Task: estimate the DD-r2SCANH result for SnP₂O₆F₂ (space group P-3, No. 147).
Answer: calculated max. energy gap near EF 9.352 eV and calculated E_gap (HOMO-LUMO) 9.352 eV

Task: estimate the AK13 result for NiBaO₂ (space group Cmcm, No. 63).
Answer: calculated max. energy gap near EF 0.795 eV and calculated E_gap (HOMO-LUMO) 0.795 eV

Q: What does HSE06 give for a Br_S center (site 3 of 5) in Zn₇MgS₅Se₃ (space group Cm, No. 8) (1 of 10 replaced)?
A: The calculated max. energy gap near EF is 2.756 eV and the calculated E_gap (HOMO-LUMO) is 0.000 eV.

Q: What does r2SCAN give for Ba2BO3Br (space group P-3m1)?
A: The calculated max. energy gap near EF is 3.969 eV and the calculated E_gap (HOMO-LUMO) is 3.969 eV.

Task: estimate the LDA result for a neutral V_Ca center in a sheet of CaO₄Cl₂ (28-atom host supercell).
Answer: calculated max. energy gap near EF 2.787 eV and calculated E_gap (HOMO-LUMO) 0.000 eV

Q: What does HSE06 give for SnSi₆ (space group Cm, No. 8)?
A: The calculated max. energy gap near EF is 0.406 eV and the calculated E_gap (HOMO-LUMO) is 0.406 eV.

Q: What does r2SCAN0 give for a neutral V_Se center (site 1 of 2) in Cd₇MgSe₃Te₅ (space group Cm, No. 8) (32-atom host supercell)?
A: The calculated max. energy gap near EF is 2.431 eV and the calculated E_gap (HOMO-LUMO) is 2.431 eV.

Task: estimate the HISS result for a neutral Al_Sc center (site 2 of 2) in Al₂Sc₃YN₆ (space group C2/m, No. 12) (36-atom host supercell).
Answer: calculated max. energy gap near EF 2.173 eV and calculated E_gap (HOMO-LUMO) 2.173 eV

Task: estimate the DD-r2SCANH result for AlInPSb (space group Cc, No. 9).
Answer: calculated max. energy gap near EF 1.823 eV and calculated E_gap (HOMO-LUMO) 1.823 eV

Q: What does HSEsol give for a Mn_Si center in stannite HgCu₂SiTe₄ (1 of 4 replaced) (remark: doubtful: the moment doesn't fit the electron count, so bands are partly filled on this k-mesh)?
A: The calculated max. energy gap near EF is 0.307 eV, the calculated E_gap (HOMO-LUMO) is 0.000 eV, the M_tot per cell is 3.75 μ_B and the maximum spin magnetic moment on a single atom is 4.306 μ_B.

Q: What does r2SCAN give for Y₄S₃O₄ (space group Amm2, No. 38)?
A: The calculated max. energy gap near EF is 2.397 eV and the calculated E_gap (HOMO-LUMO) is 2.397 eV.

Q: What does HSE06 give for a Ru_V center in V₂Ba₃O₈ (space group R-3m, No. 166) (1 of 8 replaced) (remark: doubtful)?
A: The calculated max. energy gap near EF is 1.799 eV.
As measured, undoped V2Ba3O8 (rhombohedral, R-3m) has an optical gap of 4.0 eV (fundamental absorption boundary, optical absorption).

Task: estimate the HISS+SOC result for a neutral V_S center (site 3 of 7) in HgCd₇S₇Se (space group R3m, No. 160) (48-atom host supercell).
Answer: calculated max. energy gap near EF 1.504 eV and calculated E_gap (HOMO-LUMO) 1.504 eV

Q: What does r2SCAN give for a Sb_Si center in HfGeSiN₄ (space group I2₁2₁2₁, No. 24) (1 of 4 replaced)?
A: The calculated max. energy gap near EF is 1.463 eV and the calculated E_gap (HOMO-LUMO) is 0.000 eV.

Task: estimate the mTASK result for an I_Br center (4-fold site) in Li₂CsBr₃ (space group P-4m2, No. 115) (1 of 24 replaced).
Answer: calculated max. energy gap near EF 7.874 eV and calculated E_gap (HOMO-LUMO) 7.874 eV

Task: estimate the r2SCANh result for a F_O center (site 5 of 5) in Co₂B₂O₅ (space group P-1, No. 2) (1 of 20 replaced).
Answer: calculated max. energy gap near EF 1.691 eV, calculated E_gap (HOMO-LUMO) 1.691 eV, M_tot per cell 23 μ_B and maximum spin magnetic moment on a single atom 2.688 μ_B

Task: estimate the PBEsol result for a neutral B_As center (site 7 of 8) in AlGa₆BAs₈ (space group Pm, No. 6) (32-atom host supercell).
Answer: calculated max. energy gap near EF 0.215 eV and calculated E_gap (HOMO-LUMO) 0.000 eV

Task: estimate the PBEsol result for a Zn_Al center (site 2 of 7) in Al₇InAs₈ (space group R3m, No. 160) (1 of 21 replaced).
Answer: calculated max. energy gap near EF 0.873 eV and calculated E_gap (HOMO-LUMO) 0.000 eV

Q: What does revPBE0 give for BeO (space group P63/m)?
A: The calculated max. energy gap near EF is 9.178 eV and the calculated E_gap (HOMO-LUMO) is 9.178 eV.
Measurements on BeO (P63mc) find a band gap of 10.6 eV.

Task: estimate the HISS result for Ga2Ge2O7 (space group C2/m).
Answer: calculated max. energy gap near EF 5.896 eV and calculated E_gap (HOMO-LUMO) 5.896 eV

Task: estimate the DD-r2SCANH+SOC result for a neutral V_Zr center in ZrPbSc₂O₆ (space group Pmn2₁, No. 31) (40-atom host supercell).
Answer: calculated max. energy gap near EF 2.634 eV and calculated E_gap (HOMO-LUMO) 2.634 eV

Task: estimate the HSE06+D3(BJ) result for a neutral Bi-on-In antisite (site 1 of 3) in BiIn3Sb2Te9 (space group P1) (30-atom cell).
Answer: calculated max. energy gap near EF 0.410 eV and calculated E_gap (HOMO-LUMO) 0.410 eV

Task: estimate the HSE06 result for wolframite TaInO₄.
Answer: calculated max. energy gap near EF 5.323 eV and calculated E_gap (HOMO-LUMO) 5.323 eV

Task: estimate the r2SCAN+rVV10 result for Ir substituting for In in wurtzite InP (space group P63mc) (1 in 18).
Answer: calculated max. energy gap near EF 0.360 eV and calculated E_gap (HOMO-LUMO) 0.000 eV
Experiment gives InP (P63mc) a band gap of 1.42 eV (nanostructure, 300 K, photoluminescence).

Q: What does HISS give for GaYF₆ (space group Fm-3m, No. 225)?
A: The calculated max. energy gap near EF is 10.23 eV and the calculated E_gap (HOMO-LUMO) is 10.23 eV.

Task: estimate the r2SCAN result for a S_O center (site 1 of 3) in keatite (SiO₂) (space group P4₃2₁2, No. 96) (1 of 24 replaced).
Answer: calculated max. energy gap near EF 5.232 eV and calculated E_gap (HOMO-LUMO) 5.232 eV
In the lab, undoped SiO2 (phase not stated) shows a band gap of 9.0 eV (300 K).

Task: estimate the HSE06 result for FeCl₄ (space group Cmmm, No. 65).
Answer: calculated max. energy gap near EF 0.769 eV, calculated E_gap (HOMO-LUMO) 0.769 eV and maximum spin magnetic moment on a single atom 2.278 μ_B

Q: What does DD-r2SCANH give for YInSe3 (space group R3c)?
A: The calculated max. energy gap near EF is 1.983 eV and the calculated E_gap (HOMO-LUMO) is 1.983 eV.

Q: What does PBEsol give for a Bi_Ca center in CaF₂ (space group Fm-3m, No. 225) (1 of 8 replaced)?
A: The calculated max. energy gap near EF is 5.471 eV and the calculated E_gap (HOMO-LUMO) is 0.000 eV.
When undoped CaF2 (Fm-3m) is measured, the band gap is 12.0 eV (approximate value).

Q: What does r2SCAN+D3(BJ) give for Cd₂Mg₂S₃Se (space group P3m1, No. 156)?
A: The calculated max. energy gap near EF is 1.946 eV and the calculated E_gap (HOMO-LUMO) is 1.946 eV.

Task: estimate the PBE0 result for a Hg_Cd center in CdCaBaSb₂ (space group Cmc2₁, No. 36) (1 of 6 replaced).
Answer: calculated max. energy gap near EF 1.401 eV and calculated E_gap (HOMO-LUMO) 1.401 eV

Q: What does HSE12s give for VAgCs₂S₄ (space group Fddd, No. 70)?
A: The calculated max. energy gap near EF is 2.564 eV and the calculated E_gap (HOMO-LUMO) is 2.564 eV.